La2TaNbS8 [C2] was studied in MS2, where its calculated band gap equals 0.8 eV.

ordered Mg₀.₅Zn₀.₅O [P3m1] (3 + 3 superlattice) was studied in GGA-PBEsol, where its calculated band gap equals 1.4 eV. In experiments on Mg0.5Zn0.5O (alloy), the band gap is 4.5 eV (film, metastable solid solution).

Within HSE, tetragonal zircon bismuth vanadium tetraoxide is found to have a calculated band gap of 3.7 eV.

Within HSE, NbPtAg₄ [F4̄3m] is found to have a calculated band gap of 0.0 eV.

Sr₂SiF₈ [C2/m] was studied in DD-PBE0, where its calculated band gap equals 12.5 eV.

orthorhombic lanthanum gallium oxide [Pnma] (+0.75% biaxial strain in the (001) plane) was studied in GGA-PBEsol, where its calculated band gap equals 3.6 eV. Experiment gives unstrained LaGaO3 (Pnma) a band gap of 4.4 eV.

Within PBE0, MgZn₂O₃ [P3̄m1] is found to have a calculated band gap of 4.4 eV. Measurements on MgZn2O3 (alloy, P63mc) find a band gap of 3.99 eV (film, optical transmission).

Within HSE06+D3(BJ), ZrMoS₄ [Pm] (-1.5% biaxial strain in the (001) plane) is found to have a calculated band gap of 0.0 eV.

Within GGA-PBEsol, MgV2O6 [C2/m] (-1.2% uniaxial strain along [100]) (remark: doubtful: a label or description may not fit the structure that was computed) is found to have a calculated band gap of 2.6 eV.

AlLaSn [P63/mmc] was studied in HSE, where its calculated band gap equals 0.0 eV.

CaV₂O₅ [Pmmn] was studied in B3PW91, where its calculated band gap equals 3.3 eV.

Within HSE, silicon(IV) oxide [P2₁/c] (-1.6% biaxial strain in the (001) plane) is found to have a calculated band gap of 7.6 eV. In the lab, unstrained SiO2 (phase not stated) shows a band gap of 8.8 eV (approximate value).